Computed values

- Fe₂MnNi₆Pt₃ in Pmm2, orthorhombic: SCAN density of states within about 0.4 eV of the Fermi level 0.506 states/eV per atom, spin polarisation near the Fermi level -37.58 %, largest spin moment on one atom 3.800 μB
- Mn₃P₂ (manganese(II) phosphide) in C2/m, monoclinic, neutral vacant phosphorus site (Va_P) (7-fold site), 30 atoms per supercell: DFT-PBE mean outward shift of the defect site's first shell of neighbours -0.029 Å, largest shift of a host atom 0.218 Å
- Hf₂S₃Se in P3m1, trigonal, chlorine-on-sulfur substitution (Cl_S) (site 3 of 3), substitution level 1/12: r²SCAN+D3(BJ) substitution energy 0.12 eV
- Ta2BP in R-3m, (11-20) surface, 10.0 Å film: DFT-PBEsol mean distance to the nearest neighbour 2.279 Å, distance between the film's outermost nuclei 8.946 Å, shortest distance between two atoms 2.155 Å
- MgO₄Zn₃ in P3m1, trigonal, neutral vacant zinc site (Va_Zn) (site 4 of 6), 48 atoms per supercell: DFT-PBEsol mean outward shift of the defect site's first shell of neighbours 0.261 Å, largest shift of a host atom 0.320 Å
- Cd₅S₆Zn in P3m1, trigonal: PW91 calculated widest gap near the Fermi level 1.196 eV, calculated gap between filled and empty levels 1.196 eV
- GaInS₃ (10-10) in R32, rhombohedral, t_film = 7.4 Å: PET-MAD-S 1.6 (machine-learned potential) surface energy 0.04 J/m2
- MgZnO2 in P4/mmm, (110) surface, 4.2 Å film: revPBE electron affinity 2.92 eV
- C₅Si₄Sn in Cm, monoclinic: MACE-MPA-0 (machine-learned potential) volume 11.6 Å³/atom
- Ga₂S₂Te in I4₁md, tetragonal, neutral lithium at an interstitial site (Liᵢ), 30-atom host supercell, chemical potentials taken from the elemental phases: DFT-PBEsol formation energy -0.32 eV
- Al₂AsBi (11-20) in R3m, rhombohedral, t_film = 8.6 Å: DFT-PBE mean distance to the nearest neighbour 2.550 Å, distance between the film's outermost nuclei 7.603 Å, shortest distance between two atoms 2.469 Å
- ScAlO₃ (scandium aluminate) in R3c, rhombohedral: DFT-PBEsol bulk modulus 190 GPa [expt.: ScAlO3 (Pnma): bulk modulus = 218 GPa (isothermal equation of state from diffraction to 5.2 GPa)]
- C₅GeSi₆ in Cm, monoclinic, neutral silicon-on-carbon antisite (Si_C) (site 5 of 5), 24 atoms per supercell: DFT-PBEsol density of states within about 0.4 eV of the Fermi level 0.091 states/eV per atom
- θ-Al₂Cu in I4/mcm, tetragonal: EAM (force field) volume 14.7 Å³/atom [expt.: volume = 14.96 Å³/atom (diffraction)]
- CGe₂Sn₂ (0 1 0) in Cm, monoclinic, t_film = 5.9 Å: DFT-r2SCAN calculated band gap 0.48 eV
- CuO₂Sn in P4mm, tetragonal, two-dimensional crystal, 1L nanosheet: rev-vdW-DF2 mean distance to the nearest neighbour 2.018 Å, height between the outermost atoms 1.563 Å, lattice constant a 3.811 Å
- CGe₄Si₃ in P3m1, trigonal: PW91 (remark: doubtful) density of states within about 0.2 eV of the Fermi level 0.062 states/eV per atom
- AuHf₂, slab model of the (110) surface, thickness ≈ 9 Å, Cd substituted for the outermost Au: DFT-r2SCAN work function 4.28 eV
- K in Im-3m, (110) surface, 7.4 Å film: DFT-r2SCAN calculated band gap 0.00 eV [expt.: bulk K (Im-3m): band gap = 0 eV (a metal, no gap)]
- Al₂As₂GaP in P3m1, trigonal: DFT-PBEsol lattice constant a 3.961 Å, lattice constant c 9.708 Å
- Cu₂Ge₂La in I4/mmm, tetragonal: DFT-PBEsol density of states within about 0.4 eV of the Fermi level 0.272 states/eV per atom
- HfN₂Zr (0 1 0) in C2/m, monoclinic, t_film = 8.0 Å: DFT-PBEsol density of states within about 0.2 eV of the Fermi level 0.563 states/eV per atom
- HfO₂ (hafnium oxide) in Pbca, orthorhombic, (0 0 1) slab, t_film = 10.1 Å: HSE06@PBE calculated smallest direct gap 5.137 eV [expt.: bulk HfO2 (phase not stated): smallest direct gap = 5.9 eV]
- BaLaBi in Imm2, (010) surface, 10.4 Å film: DFT-PBE density of states within about 0.2 eV of the Fermi level 1.209 states/eV per atom